r²SCAN gives PtScTe (P-3m1) a magnetic moment of 0.00 μB/atom.
r2SCAN+rVV10, averaged at 300 K gives LiMg2(OH)2F3 (P3m1, trigonal) a mean hole mass of 4.32 mₑ.
r²SCAN predicts that Nb4O (I4/mmm, tetragonal) has a shear modulus of 75 GPa and a Young's modulus of 201 GPa.
r2SCAN+rVV10 predicts that the neutral oxygen vacancy in Sn5GeO12 (Pmmm, orthorhombic) (oxygen-rich environment) has a formation energy of 3.16 eV.
r²SCAN predicts that ScZr2N (R3m, rhombohedral) has a bulk modulus of 123 GPa.
r2SCAN+rVV10 gives Sc2Zr3ZnSb3 (P6_3/mcm, hexagonal) a formation energy of -0.84 eV/atom.
r²SCAN gives BaCaEr6Co14Si14 (Pmma, orthorhombic) (remark: 4f moments left out) a magnetic moment of 0.00 μB/atom.
r²SCAN gives Pr2Ti3O9 (Imma) a volume of 12.4 Å³/atom.
r²SCAN gives the (01-1) face of Cu5InSi2Se8 (P1, triclinic) a surface energy of 0.33 J/m2.
r²SCAN gives BaClF (Pnma, orthorhombic) a bulk modulus of 48 GPa. Experimentally, BaClF (P4/nmm) has a bulk modulus of 44 GPa (single crystal, 298 K, ultrasonic pulse echo and Brillouin scattering).
r²SCAN predicts that LaO(NO3) (Pcca) has a magnetic moment of 0.00 μB/atom.
HSE predicts that delafossite AgAlO2 (R-3m) has a computed least direct gap of 4.16 eV.
r²SCAN predicts that an interstitial hydrogen atom in CaScMg7Sn (Cmcm, orthorhombic) has a binding energy of one added H atom of 0.53 eV, a volume that one added H atom takes up of -0.3 Å³ and a change of the cell's net moment with one H atom added of 0.00 μB.
r²SCAN gives ZrHS (P4/nmm, tetragonal) a density of 4.78 g/cm³, a cohesive energy of 4.83 eV/atom and a states at Fermi level of 0.627 per eV per atom.
r2SCAN+rVV10 predicts that RbLa4InTe4 (P2/m, monoclinic) has a surface energy of the lowest termination of the easiest face of 0.29 J/m² and a work function of the lowest termination of the easiest face of 2.59 eV.
r²SCAN predicts that T′-La2CuO4 has a density of 6.69 g/cm³, an energy above competing phases of -7 meV/atom and a cohesive energy of 6.18 eV/atom. In the lab, La2CuO4 (Cmce) shows a density of 7.03 g/cm³ (single crystal, annealed in N2).